DFT results

HSE06 predicts that In$_2$AlP$_2$As in #8 has a theoretical E$_g$ of 1.70 eV.
SevenNet-l3i5+D3(BJ) (machine-learned potential) gives Na3SbTe4 in I-43m an incompressibility of 14 GPa.
PBEsol gives NaAuTe in P63/mmc an isotropic shear modulus μ (Hill approximation) of 13.12 GPa, an E$_{Hill}$ of 35.09 GPa, an elastic stiffness constant C$_{11}$ of 111.2 GPa, an elastic stiffness constant C$_{12}$ of 72.73 GPa, an elastic stiffness constant C$_{13}$ of 12.41 GPa and an elastic stiffness constant C$_{33}$ of 24.42 GPa.
r2SCAN+rVV10 gives Sc$_3$Pd$_2$Ag in #123 a DOS within ~0.2 eV of E$_F$ of 0.653 states/eV per atom.
r2SCAN predicts that double perovskite barium indium niobate has an E$_f$ of -2.95 eV per atom.
HSE06 predicts that Cu2Al3 in P-3m1 (+1.6% uniaxial strain along [1-100]) has a theoretical E$_g$ of 0.00 eV.
r2SCAN predicts that Cd$_5$CrNi$_2$O$_8$ in #123 (same cell size and shape as Mg$_5$CrNi$_2$O$_8$) has a magnetic moment per atom of 0.45 μB per atom.
rVV10 gives C$_9$H$_9$NO$_2$ in #2 (+1.2% (001) biaxial strain) an average volume per atom of 8.9 Å³/atom. Experimentally, unstrained C9H9NO2 (P-1) has a volume of 9.22 Å³/atom (150 K, diffraction).
PET-OMAD-S (machine-learned potential) gives KInBa$_2$Br$_6$ in #146 an incompressibility of 14 GPa.
HSE06 predicts that LiAgC$_2$ in #187 has an electron effective mass of 0.35 m0.
PBEsol predicts that ZrTiTa2V4Ge4 in Pmm2 has an E$_f$ of -0.56 eV per atom.
SevenNet-0+D3(BJ) (machine-learned potential) gives GaAlSTeSe in #1 (-1% (100) biaxial strain) an average volume per atom of 24.8 Å³/atom.
HSE06 gives Mn$_5$CoNi in #160 (+1% (0001) biaxial strain) a theoretical E$_g$ of 0.00 eV.
r2SCAN predicts that CdAuF$_5$ in #2 has a lowest zone-centre optic mode frequency (negative when imaginary) of 54.81 cm⁻¹, an average high-frequency dielectric constant of 2.629 and a n$_{avg}$ (long-wavelength limit, mean over directions) of 1.621.
HSE06 gives MgSiB$_4$ in #71 (remark: doubtful: it includes the strain energy of another functional's geometry) an energy difference ΔE with respect to the P6/mmm ordered configuration of -19.76 meV/atom.
PET-OMAD-S (machine-learned potential) gives Al$_5$InNP$_3$As$_2$ in #6 an incompressibility of 80 GPa.
PBEsol gives Hf$_2$Ni$_2$Au in #127 a DOS within ~0.2 eV of E$_F$ of 0.546 states/eV per atom.
r2SCAN predicts that InGa6Sb5As2 in R3m (-3% biaxial strain in the (0001) plane) has a strain component in the direction normal to (0001) of 1.441 %.
HSE06+D3 predicts that C4H12CuN2O4 in P21/c (at 1 GPa) has a magnetic moment per atom of 0.04 μB per atom.
optB88-vdW predicts that HfTaSeTe3 in Pm (+2% biaxial strain in the (001) plane) has a DOS within ~0.2 eV of E$_F$ of 0.485 states/eV per atom.
r2SCAN+SOC predicts that TmAgTe2 in P-421m, #113 has a largest local magnetic moment (spin contribution) of 1.571 Bohr magnetons and a largest absolute orbital contribution to an atom's magnetic moment of 1.032 Bohr magnetons.
LDA predicts that KLiZn$_3$O$_4$ in #8 (+1% (001) biaxial strain) has a theoretical E$_g$ of 1.74 eV.
PET-OMat-S (machine-learned potential) predicts that Ag$_2$Li$_2$TiS$_4$ in #121 (+2% uniaxial deformation along [001]) has an average volume per atom of 21.5 Å³/atom.
rVV10 gives CCl3F in Pnma (at 6 GPa) a direction-averaged hole mass m$_h$ (harmonic mean) of 3.258 m0.
MACE-MPA-0 (machine-learned potential) gives Ba$_3$ZnS$_4$ in #167 an incompressibility of 37 GPa.
r2SCAN+D3(BJ)-ATM predicts that La$_4$Zr$_3$TiBi$_2$Sb$_2$ in #5 (remark: doubtful: it includes the strain energy of another functional's geometry) has an E$_f$ of -0.82 eV per atom.
r2SCAN predicts that Fe$_5$Pt$_3$ in #12 has a magnetic moment per atom of 2.02 μB per atom.
MACE-MPA-0 (machine-learned potential) gives Mg$_7$Tl in #187 an incompressibility of 35 GPa.
HSE06+D3 predicts that InGaO3 in Cmc21 (+2% biaxial strain in the (010) plane, other dimensions held) has a theoretical E$_g$ of 3.24 eV. When unstrained InGaO3 (β-Ga2O3 type, C2/m) is measured, the band gap is 3.3 eV (approximate).
MACE-MPA-0+D3(BJ) (machine-learned potential) predicts that Ag$_2$CdGeSe$_3$Te in #8 has an average volume per atom of 27.4 Å³/atom.
PBEsol predicts that Ir$_3$Ni$_2$ in #166 (remark: doubtful: two programs disagree under PBEsol) has a magnetic moment per atom of 0.09 μB per atom.
PET-OMat-S (machine-learned potential) gives Rh4Fe in R-3m an E$_f$ of 0.01 eV per atom.